DFT results

Compound  Symmetry  Case  Theory  Result  lab value
NbCoMnSi2  No. 119  lattice fixed to that of MnCoZrSi2  GGA-PBEsol  magnetic moment 0.32 μB per atom  -
Zr2NbSiC4  No. 156  -  r²SCAN  density 5.089 g/cm³; mean distance to the nearest neighbour 2.039 Å; lattice constant a 3.410 Å; lattice constant c 11.39 Å; mean distance from the Zr site to its 4 nearest neighbours 2.169 Å  -
CoCu2Sc  No. 123  -  SevenNet-l3i5 (machine-learned potential)  bulk modulus 128 GPa  -
chalcopyrite copper indium telluride  -  ε_biax = +2% in the (001) plane  r²SCAN  volume 30.8 Å³ per atom  unstrained CuInTe2 (I-42d): volume 29.33 Å³/atom (diffraction)